Simulation summary

Sr2PtCd3Ga4 (P-4m2) / GGA-PBEsol / density of states within about 0.2 eV of the Fermi energy 0.452 states/eV per atom
TaAl<sub>4</sub>C<sub>5</sub> (#87) / r²SCAN+SOC / formation energy per atom 0.15 eV/atom
C20H10N2 (P-1), at 2 GPa / r²SCAN+rVV10 / electron effective mass 2.27 m0
Nb10V (C2/m) / r²SCAN / density of states within about 0.4 eV of the Fermi energy 1.405 states/eV per atom
ZnTa<sub>3</sub> (#223) / vdW-DF-cx (remark: doubtful) / density of states within about 0.2 eV of the Fermi energy 1.286 states/eV per atom
CuPt<sub>5</sub> (#123) / HSEsol / elastic modulus C<sub>33</sub> 305.0 GPa / elastic modulus C<sub>44</sub> 63.22 GPa / Poisson's ratio (Voigt–Reuss–Hill average) 0.408 / polycrystalline longitudinal sound velocity 4.113 km/s / aggregate shear-wave velocity V<sub>S</sub> 1.623 km/s / θ<sub>D</sub> from the mean sound velocity 225.8 K
Mn2CoGe (P4/mmm), +3% biaxial strain in the (001) plane / GGA-PBEsol / lattice constant a 3.683 Å / c 3.506 Å / density 8.430 g/cm³ / mean nearest-neighbor separation 2.542 Å / minimum first-shell coordination distance d<sub>min</sub> of Co 2.542 Å / longest Co bond length in the first coordination shell 2.604 Å
γ-Ti<sub>3</sub>O<sub>5</sub>, -3.6% uniaxial strain along [100] / AM05 / theoretical E<sub>g</sub> 0.00 eV [experiment: unstrained Ti3O5 (C2/m): band gap 0.14 eV]
FeSrN<sub>2</sub> (#64), +1.5% biaxial strain in the (100) plane / GGA-PBEsol / density of states within about 0.4 eV of the Fermi energy 0.623 states/eV per atom / strain energy 3.703 meV atom⁻¹ / half-trace of the in-plane stress tensor (compression negative) 3.038 GPa
ordered Au<sub>2</sub>SiTe<sub>0.5</sub>Se<sub>2.5</sub> (#8) / r²SCAN / atomic volume 26.8 Å³/atom
W<sub>3</sub>V<sub>3</sub>Sb<sub>2</sub> (#155) / MGGAC / density of states within about 0.2 eV of the Fermi energy 0.628 states/eV per atom
Nb<sub>5</sub>Se<sub>4</sub> (#87), +2% biaxial strain in the (110) plane / HSE / density of states within about 0.2 eV of the Fermi energy 0.393 states/eV per atom